Calculated properties

compound  space group  system  functional  remark  maximum zone-center phonon frequency (no LO-TO splitting) [cm-1]  lab value
ordered Si₀.₅Ge₀.₅  Imm2, No. 44  -  PBEsol  without LO-TO splitting  478  Si0.5Ge0.5 (diamond-type random alloy, Fd-3m): highest zone-centre phonon = 490 cm⁻¹ (film, 300 K, Raman scattering)
HfFeNiSi₂  I-4m2, No. 119  uniaxial strain ε = -0.8% along [001]  PBEsol  without LO-TO splitting  535  -
CsRb₂KF₄  Imm2, No. 44  -  r2SCAN+D3(BJ)  without LO-TO splitting  309  -
SbTe₂  C2/m, No. 12  -  PBEsol  without LO-TO splitting  156  -
Al₂GeTe  I-42d, No. 122  -  r2SCAN  without LO-TO splitting  387  -
rocksalt gallium telluride  Fm-3m, No. 225  -  HISS+SOC  without LO-TO splitting  61  GaTe (C2/m): highest zone-centre phonon = 284 cm⁻¹ (Raman scattering)
AlInGaBAs₄  Pm, No. 6  -  PET-OMat-S (machine-learned potential)  without LO-TO splitting  544  -
V₄Ni  C2/m, No. 12  -  MACE-MPA-0 (machine-learned potential)  without LO-TO splitting  239  -
HfScZn2  Fm-3m  -  HSE06  without LO-TO splitting  226  -
hR24-tungsten triboride  R-3m, No. 166  -  r2SCAN  without LO-TO splitting  980  -
Li₂VI₃F  Immm, No. 71  -  PBEsol  without LO-TO splitting  479  -
4H-tin disulfide  -  [1-100]–[11-20] shear strain: +1.5%  HSE06+D3  without LO-TO splitting  372  unstrained SnS2 (P-3m1): highest zone-centre phonon = 339 cm⁻¹ (single crystal, room-temperature far-infrared reflectivity)
L21 VRu₂Si  -  under 7.5 GPa pressure  HISS  not the ground state; without LO-TO splitting  325  -
MoAlN2  I41/amd  -  PET-OMat-S (machine-learned potential)  without LO-TO splitting  667  -
barium orthogermanate  I4/mmm, No. 139  uniaxial strain ε = +2% along [001]  MACE-MPA-0 (machine-learned potential)  without LO-TO splitting  485  -
manganese thiogallate  I-4, No. 82  +1.5% isotropic strain within the (001) plane  r2SCAN  without LO-TO splitting  355  -
Ga₃AlAs₃Sb  Amm2, No. 38  -  GFN1-xTB (tight binding)  without LO-TO splitting  292  -
D022 niobium trialuminide  -  uniaxial strain ε = -1% along [100]  PET-OMat-S (machine-learned potential)  without LO-TO splitting  355  -
Ta3AlC2  P63/mmc  +1.5% uniaxial strain along [0001], other dimensions held  r2SCAN  without LO-TO splitting  685  -
SnZn₄Se₂Te₃  R3m, No. 160  -  PBEsol  without LO-TO splitting  212  -
Pb₃Bi₂Se₆  R-3m, No. 166  -  rev-vdW-DF2  without LO-TO splitting  163  -
sodium aluminum molybdate  P-3m1, No. 164  -  LC-ωPBE  without LO-TO splitting  1066  -
Ru₂GeGa  P4/mmm, No. 123  -  PET-OMat-S (machine-learned potential)  without LO-TO splitting  232  -
Cs₂SrH₄  I4/mmm, No. 139  -  PET-MAD-S 1.6+D3(BJ) (machine-learned potential)  without LO-TO splitting  1110  -
HfMoGe₄  C2/m, No. 12  -  HSE06  without LO-TO splitting  234  -
GeTaSi2C3Sn  Cm  -  HSE12s  without LO-TO splitting  799  -
rhombohedral perovskite lanthanum gallate  -  uniaxial strain ε = -1% along [0001]  r2SCAN  without LO-TO splitting  723  -
Ga2AlP3  I-4m2  +1.5% biaxial strain in the (001) plane  r2SCAN  without LO-TO splitting  443  -
Pd₉InSb₂  P-3m1, No. 164  at the lattice parameters of Ni₉InSb₂  MACE-MPA-0 (machine-learned potential)  without LO-TO splitting  336  -
InGa₄PAs₄  R3m, No. 160  +1.5% isotropic strain within the (0001) plane  HSE06  without LO-TO splitting  362  -
WVS3Se  P3m1  -  r2SCAN+D3(BJ)  without LO-TO splitting  441  -
VGe2  I4/mmm  +5.4% shear strain between [001] and [110]  HSE12s+SOC  without LO-TO splitting  276  -